First-principles data

SbN9 (space group R-3) (at a pressure of 2 GPa) was studied in ωB97X, where its theoretical minimum direct energy gap equals 7.816 eV.
WMoSn (space group I4/mmm) ((001) plane strained biaxially by +0.5%) was studied in HSE, where its average volume per atom equals 18.6 Å3/atom.
Within r²SCAN+rVV10, hexagonal MoTe2 (under uniaxial strain of +2% in the [11-20] direction) is found to have a cell parameter along the c axis of 14.15 Å, a crystallographic density Dx of 7.458 g cm⁻³, a ⟨dNN⟩ of 2.718 Å, a min. Mo–1NN distance of 2.718 Å, a longest Mo–neighbour distance in the first coordination sphere of 2.735 Å and a mean transverse strain ε_trans of -0.452 %. In experiments on unstrained MoTe2 (2H (α), P63/mmc), the density is 7.8 g/cm³. In experiments on unstrained MoTe2 (P63/mmc), a = 3.52, c = 13.91 Å (single crystal, 100 K, single-crystal X-ray diffraction).
Ta3W (space group P2/m) was studied in HSE, where its DOS within ~0.2 eV of EF equals 0.824 states/eV per atom and its mean magnitude of the group velocity on the Fermi surface equals 5.441 10⁵ m/s.